- Bi2SSe2 (space group Pnma, no. 62), (0 0 1) slab, film thickness 5.8 Å: SevenNet-l3i5 (machine-learned potential) surface energy γ 0.2 J m-2
- HfTiPd4Al2 (space group P-6m2, no. 187): HISS calculated band gap E_g 0.0 eV
- In6ReSe7 (space group P1, no. 1), well-separated dopants: r2SCAN meta-GGA (remark: doubtful: it includes the strain energy of another functional's geometry) defect pairing energy (negative when pairing is favourable) -0.112 eV
- reidite (ZrSiO4) (space group I41/a), Cd substituting for Si, 1 in 8: TM calculated max. energy gap near E_F 3.661 eV, calculated energy of the lowest unoccupied state relative to the highest occupied state 0.000 eV; vs experiment: undoped ZrSiO4 (I41/amd): band gap = 7.1 eV (estimate from synchrotron-excited luminescence spectra)
- LaZrNO2 (space group Pnma, no. 62), substitutional sulfur on the nitrogen site (S_N), 1 of 8 replaced: HSE06 hybrid DFT substitutional energy 0.9 eV
- BeCd2ZnS4 (space group R3m, no. 160): GGA-PBEsol (remark: without LO-TO splitting) highest-frequency Γ mode without LO–TO splitting 602 1/cm
- TiSn3S7Te (space group P3m1, no. 156), substitutional selenium on the sulfur site (Se_S) (site 2 of 7), 1 of 21 replaced: rVV10 near-Fermi-level density of states (DOS, window half-width ≈ 0.4 eV) 0.390 states/eV per atom
- InGa2B2P5 (space group R3m, no. 160), (11-20) slab, film thickness 3.6 Å: GGA-PBEsol calculated band gap E_g 1.6 eV
- Ca2MnO3 (space group P-3m1, no. 164), substitutional indium on the manganese site (In_Mn), 1 of 4 replaced: DD-RSH-CAM (remark: doubtful: the moment doesn't fit the electron count, so bands are partly filled on this k-mesh) calculated max. energy gap near E_F 3.495 eV, calculated energy of the lowest unoccupied state relative to the highest occupied state 0.000 eV, total spin magnetic moment of the cell 14.5 μB, largest single-site spin moment (m_max) 4.679 μB
- YCoAl5 (space group P4/mmm, no. 123): HSE06 hybrid DFT incompressibility 100 GPa
- WSTe (space group Pm), sheet, 1 layer: sX-LDA electron affinity (EA) 4.0 eV
- Zr3NbPd2, (110)-oriented slab, slab thickness ca. 10 Å, Miller indices {110} referred to the underlying cubic lattice: MS-B86bl calculated band gap E_g 0.0 eV
- SrCaF2 (space group R-3m, no. 166), (10-10) slab, film thickness 11.8 Å: DFT-LDA near-Fermi-level density of states (DOS, window half-width ≈ 0.2 eV) 0.295 states/eV per atom
- Mg6ZnIn2 (space group P-62m, no. 189), neutral indium monovacancy (V_In), 27 atoms per supercell: r2SCAN meta-GGA near-Fermi-level density of states (DOS, window half-width ≈ 0.4 eV) 0.353 states/eV per atom
- Sc3RhGa2 (space group P4/mmm), (110) surface, 7.0 Å film: GGA-PBEsol electron work function 3.9 eV
- Te2SeSO8 (space group Cm, no. 8): HSE06 hybrid DFT threshold energy for strong absorption (10 per micrometer) 4.415 eV, R(589 nm) 12.40 %, index of refraction at 589 nm 2.087, extinction coefficient κ (λ = 589 nm) 0.000, index of refraction at 193 nm 2.159, extinction coefficient κ (λ = 193 nm) 1.125
- 2H-cuprous aluminate: r2SCAN+rVV10 calculated max. energy gap near E_F 2.247 eV, calculated energy of the lowest unoccupied state relative to the highest occupied state 2.247 eV
- filled skutterudite BaRu4Sb12: MS1 near-Fermi-level density of states (DOS, window half-width ≈ 0.4 eV) 0.610 states/eV per atom
- YSc2AlN4 (space group Cmmm, no. 65), substitutional selenium on the nitrogen site (Se_N) (next to 1 Al, 4 Sc and 1 Y), 1 of 16 replaced: r2SCAN+SOC substitutional energy 2.9 eV
- bismuth sulfide bromide (space group P2_1/m, no. 11), neutral lithium interstitial (Li_i), 24-atom supercell, elemental reference states: HSE06+D3(BJ) (remark: doubtful: it includes the strain energy of another functional's geometry) E_form -1.2 eV
- AcTlSe2 (space group R-3m, no. 166): MACE-MPA-0 (machine-learned potential) incompressibility 33 GPa
- copper aluminium diselenide (space group P4_2/m, no. 84), (1 0 1) slab, film thickness 8.3 Å: r2SCAN meta-GGA ionisation energy 5.9 eV
- Fe2Pd6Au (space group Fmmm, no. 69), (0 1 0) slab, film thickness 11.4 Å: r2SCAN meta-GGA calculated band gap E_g 0.0 eV
- BaLa2ZnS5 (space group I4/mcm, no. 140): PBEsol+U calculated max. energy gap near E_F 1.304 eV, calculated energy of the lowest unoccupied state relative to the highest occupied state 1.304 eV
- HfZr3Ta2N6 (space group Cm, no. 8), neutral hafnium-on-tantalum antisite (Hf_Ta) (site 1 of 2), 36 atoms per supercell: GGA-PBEsol near-Fermi-level density of states (DOS, window half-width ≈ 0.4 eV) 0.322 states/eV per atom
- PtCu6Zn (space group P-6m2, no. 187), substitutional silver on the copper site (Ag_Cu) (site 1 of 2), 1 of 18 replaced: r2SCAN+SOC near-Fermi-level density of states (DOS, window half-width ≈ 0.4 eV) 0.335 states/eV per atom
- V2Cr2GaSe8 (space group Imm2), (110) surface, 10.1 Å film: r2SCAN+rVV10 magnetization M 0.7 Bohr magnetons per atom
- W3Mo3Al2 (space group Pmm2, no. 25), substitutional silicon on the aluminum site (Si_Al) (site 1 of 2), 1 of 8 replaced: PET-OMAD-S (machine-learned potential) substitutional energy -0.4 eV
- RbAgHgSe2 (space group C2/m, no. 12), (0 1 0) slab, film thickness 4.4 Å: HSEsol calculated minimum direct band gap 2.893 eV
- SbAt3 (space group R-3, no. 148): PET-MAD-S 1.6+D3(BJ) (machine-learned potential) C44 11.04 GPa, ν_VRH 0.207
- Sr2AgCuBiAs (space group Cm, no. 8): GAM (remark: doubtful: it includes the strain energy of another functional's geometry) E_mix (ref. Sr2AgCuAs2 and Sr2AgCuBi2, both P-6m2) 19.05 meV per atom
- YRh4Ga2Al (space group R-3m), neutral Y vacancy, 32-atom cell: BEEF-vdW near-Fermi-level density of states (DOS, window half-width ≈ 0.4 eV) 0.263 states/eV per atom